## Bi1 Sb1 Sn1 Te4 (R3m, #160)
LDA results
elastic constant C44: 39.25 GPa
isotropic Poisson ratio (VRH): 0.235

## GeSi2N4 (P21/m), (010) surface, 7.4 Å film
PET-MAD-S 1.6 (machine-learned potential) results
specific surface energy: 2.74 J m⁻²

## B1 CaSe(001), 11.9-Å-thick slab
PBE results
EA: 2.60 eV
measured: CaSe (Fm-3m): electron affinity 2.32 eV (temperature dependence of conductivity and thermionic emission)

## Se1 Sn1, thin film exposing the (110) face, ca. 11 Å thick, outermost selenium exchanged for sulfur
PBEsol results
remark: doubtful: the k-mesh, or the interpolation on it, may be too coarse
work function Φ: 4.08 eV

## ilmenite-type ZnSnO3(0001) (R-3, #148), 9.4-Å-thick slab
PBEsol results
calculated min. direct gap: 2.130 eV
measured: bulk ZnSnO3 (R-3): band gap 3.7 eV (powder, optical absorption)

## Bi2Se3, sheet, under +1% of biaxial strain in its plane
HSE06 results
calculated largest spacing between adjacent energy levels near the Fermi level: 1.337 eV
calculated HOMO-LUMO gap: 1.337 eV

## PbGeSi14 (P-42m), neutral Pb interstitial, 32-atom cell, from the pure elements
PET-OMAD-S (machine-learned potential) results
ΔEf: 3.71 eV

## B2 Y1, thin film exposing the (11-20) face, thickness: approx. 10 Å
LDA results
density of electronic states g(E) within roughly 0.2 eV on either side of the Fermi level: 0.484 states/eV per atom

## ordered InP0.5Sb0.5(11-20) (R3m, #160), 8.7-Å-thick slab
PBE results
remark: doubtful: it includes the strain energy of another functional's geometry
specific surface energy: 0.34 J m⁻²

## tetragonal SiS2 (I-42d, #122)
PBEsol+D3(BJ) results
remark: doubtful: it includes the strain energy of another functional's geometry
enthalpy of formation: -0.74 eV per atom
measured: SiS2 (Ibam): formation enthalpy -250.6 kJ/mol (298 K)

## C1 Ge1 Pb1 Si1(11-20) (P3m1, #156), 5.7-Å-thick slab
LDA results
density of electronic states g(E) within roughly 0.2 eV on either side of the Fermi level: 0.457 states/eV per atom

## Li7 O6 Ta1 (R3, #146), Ni-on-Li substitution (site 3 of 3), 14.3% Ni doping
SCAN results
total magnetic moment per cell: 1 Bohr magnetons
highest spin magnetic moment among all atomic sites: 1.037 Bohr magnetons

## Al1 Li1 Si1(001) (P4/nmm, #129), 19.9-Å-thick slab
rev-vdW-DF2 results
density of electronic states g(E) within roughly 0.2 eV on either side of the Fermi level: 0.151 states/eV per atom

## Al1 H6 La1(11-20) (R-3m, #166), 6.4-Å-thick slab
PBEsol results
film thickness (nucleus to nucleus): 5.564 Å
shortest interatomic contact: 1.700 Å

## B4 Fe2 Mo1 (Immm, #71)
PBEsol results
density of electronic states g(E) within roughly 0.2 eV on either side of the Fermi level: 0.536 states/eV per atom
spin polarization ratio near the Fermi energy: -62.78 %
highest spin magnetic moment among all atomic sites: 0.690 Bohr magnetons

## rhombohedral ZnIn2S4 (R3m, #160), neutral S vacancy (next to 3 In and 1 Zn), 28-atom supercell
r2SCAN+D3(BJ) results
average outward displacement of the defect's nearest neighbors: -0.052 Å
largest displacement magnitude among host-lattice atoms: 1.461 Å